ZnGeN2 (space group R3m) by LDA => formation energy -0.31 eV per atom
Ti2CS2 (space group I4/mmm), +3.38% shear strain between [110] and [001] by r²SCAN+rVV10 => mean distance to the nearest neighbour 2.229 Å, shortest distance from S to its first shell of neighbours 2.534 Å, longest distance from S to its first shell of neighbours 2.544 Å
NaH2AlCO5 (space group Imma), -1% uniaxial strain along [001] by PBEsol => energy relative to the unstrained cell 0.255 meV/atom, uniaxial stress, positive in tension -0.714 GPa
Mg2CdZn3O6 (space group P3m1), +3% biaxial strain in the (0001) plane by MACE-MPA-0 (machine-learned potential) => volume 13.4 Å³ per atom
InGa3AlAs5 (space group Imm2) by HSEsol => calculated smallest direct gap 0.917 eV
face-centered cubic Ir by PBE => elastic constant C44 254.7 GPa, Poisson's ratio (Hill average) 0.241, longitudinal speed of sound in a polycrystal 5.409 km/s, transverse speed of sound in a polycrystal 3.160 km/s, elastic Debye temperature 427.7 K [measured: C44 = 256 GPa (single crystal, 300 K), Poisson's ratio = 0.26 (fcc, 293 K), longitudinal speed of sound = 5.38 km/s (298 K), transverse speed of sound = 3.29 km/s (polycrystal), Debye temperature = 420 K (calorimetric, limit T to 0 K)]
CdZn3O4 (space group Amm2) by PBE => density 5.484 g/cm³, mean distance to the nearest neighbour 2.013 Å, lattice constant a 3.349 Å, lattice constant b 8.010 Å, lattice constant c 8.411 Å, mean distance from the Cd site to its 4 nearest neighbours 2.200 Å
W5Mo2 (space group Fmmm), +3.6% uniaxial strain along [010], other dimensions held by r²SCAN => calculated band gap 0.00 eV
Cd2Sb2O7 (space group Fd-3m) by MACE-MPA-0 (machine-learned potential) => volume 12.9 Å³ per atom
Li2NbBiO6 (space group R-3), +0.75% biaxial strain in the (0001) plane by SevenNet-0 (machine-learned potential) => volume 11.9 Å³ per atom
CuSiSb2 (space group P4/mmm) by PBEsol => density 7.145 g/cm³, mean distance to the nearest neighbour 2.917 Å, lattice constant a 3.267 Å, lattice constant c 7.300 Å, mean distance from the Cu site to its 14 nearest neighbours 3.106 Å
GeSi3 (space group P3m1), +1.2% biaxial strain in the (0001) plane by RPBE => volume 22.1 Å³ per atom
TaO2 (space group Pa-3) by r²SCAN => volume 10.7 Å³ per atom [measured: TaO2 (I41/a): volume = 11.31 Å³/atom (diffraction)]
SrCd2As2 (space group P-3m1), +1% uniaxial strain along [1-100] by revTPSS => calculated band gap 0.32 eV
TaMoSe3Te (space group P3m1) by LDA => density of states within about 0.2 eV of the Fermi level 0.603 states/eV per atom
NbW2MoSe8 (space group Pmm2), -1.5% biaxial strain in the (010) plane by PBE (remark: doubtful: the average over energy may be far from the value at the Fermi level itself, and can even change the other way) => density of states within about 0.4 eV of the Fermi level 0.263 states/eV per atom